Simulation summary

Calculations on an atomically thin sheet of SnO (tin(II) oxide) (uniaxial strain ε<sub>yy</sub> = +0.8%, y in-plane and ⊥ shortest lattice vector) with PBEsol yield a calculated minimum direct energy gap of 3.216 eV.
With GW (G0W0@LDA), we obtain for tetragonal CaTiO<sub>3</sub> (calcium titanium trioxide) (P4mm, tetragonal) a calculated minimum direct energy gap of 4.756 eV. When CaTiO3 (orthorhombic perovskite, Pnma) is measured, the smallest direct gap is 3.5 eV (Gamma-Gamma, approximate).
With GW (G0W0@PBE), we obtain for monoclinic W<sub>4</sub>S<sub>5</sub>Se<sub>3</sub> (Pm, monoclinic) (+2% (001) biaxial strain) a calculated minimum direct energy gap of 1.705 eV.
Calculations on cubic SrPb<sub>2</sub>TeO<sub>6</sub> (Fm-3m, cubic) with HSE06@PBE yield a calculated minimum direct energy gap of 3.540 eV.
Calculations on InGaS2 (P-6m2) with PBE+D3(BJ) yield a calculated minimum direct energy gap of 1.028 eV.
Calculations on CaCo2O4 (Fd-3m) with HSE03 yield a calculated minimum direct energy gap of 3.980 eV.
Calculations on rutile SnO2 (P42/mnm) (+1% biaxial strain in the (001) plane) with PBE+D3 yield a calculated minimum direct energy gap of 0.319 eV. Measurements on unstrained SnO2 (rutile, P42/mnm) find a band gap of 3.5 eV.
Calculations on orthorhombic AlGa<sub>2</sub>N<sub>3</sub> (Cmc2<sub>1</sub>, orthorhombic) (+3.6% strain along the [010] axis, no transverse cell relaxation) with HSE06@PBE yield a calculated minimum direct energy gap of 3.652 eV. Measurements on AlGa2N3 (alloy, P63mc) find a band gap of 4.09 eV (film, photoluminescence peak).
Calculations on tetragonal Sr<sub>2</sub>TiSnO<sub>6</sub> (P4mm, tetragonal) with GW (G0W0@PBEsol) yield a calculated minimum direct energy gap of 5.354 eV.
Calculations on wurtzite indium monoantimonide (P6<sub>3</sub>mc, hexagonal) with PBE0 yield a calculated minimum direct energy gap of 0.618 eV. As measured, InSb (sphalerite, F-43m) has a band gap of 0.17 eV (300 K, direct).
Calculations on orthorhombic GaBNAs (Pmn2<sub>1</sub>, orthorhombic) with PBEsol yield a calculated minimum direct energy gap of 0.613 eV.
With LDA, we obtain for trigonal B<sub>3</sub>AlIn<sub>2</sub>N<sub>6</sub> (P31m, trigonal) a calculated minimum direct energy gap of 2.021 eV.
Calculations on orthorhombic InAlPSb (Pmm2, orthorhombic) (-1% [001] uniaxial strain) with GW (G0W0@LDA) yield a calculated minimum direct energy gap of 0.555 eV.
Calculations on monoclinic GaAlO3 (C2/m) (-3% biaxial strain in the (001) plane) with AM05 yield a calculated minimum direct energy gap of 3.873 eV. As measured, GaAlO3 (alloy, R-3c) has a band gap of 6.45 eV (film, XPS energy-loss onset).
With HSE06@PBE, we obtain for InCl (Cmcm) (-1.2% uniaxial strain along [010]) a calculated minimum direct energy gap of 1.523 eV.
With PBEsol, we obtain for orthorhombic Pb<sub>2</sub>ZrTiO<sub>6</sub> (lead zirconate titanate 50/50) (Pmm2, orthorhombic) (+3% (001) biaxial strain) (remark: doubtful: the cells may differ in a second way, such as a distortion that only some of them made, so their differences needn't come from the stated change) a calculated minimum direct energy gap of 2.649 eV.
With HSE06+D3(BJ), we obtain for NaLiI6O16 (P-4) a calculated minimum direct energy gap of 4.339 eV.
Calculations on cubic lanthanum aluminium oxide (Pm-3m, cubic) (-1% (001) biaxial strain) with HSE06 yield a calculated minimum direct energy gap of 4.886 eV. As measured, unstrained LaAlO3 (perovskite, R-3c) has a band gap of 5.6 eV.
With revPBE+D3(BJ), we obtain for Ba2HgO3 (C2/c) a calculated minimum direct energy gap of 1.391 eV.
Calculations on monoclinic HfZr<sub>3</sub>O<sub>8</sub> (Pm, monoclinic) (+2.4% biaxial strain parallel to (001), zero out-of-plane strain) with HSE06@PBE yield a calculated minimum direct energy gap of 6.322 eV.
With GW (G0W0@PBE), we obtain for rocksalt silver monoiodide a calculated minimum direct energy gap of 3.261 eV. Measurements on AgI (P63mc) find a band gap of 2.8 eV.
Calculations on orthorhombic GeZr<sub>2</sub>O<sub>6</sub> (C222, orthorhombic) with HSEsol yield a calculated minimum direct energy gap of 6.170 eV.
Calculations on AlInGa2O6 (Cm) (on the lattice of ScInGa2O6) with PBEsol yield a calculated minimum direct energy gap of 1.566 eV.
Calculations on tetragonal SnGeO<sub>2</sub> (P4/nmm, tetragonal) with r2SCAN+rVV10 yield a calculated minimum direct energy gap of 2.233 eV.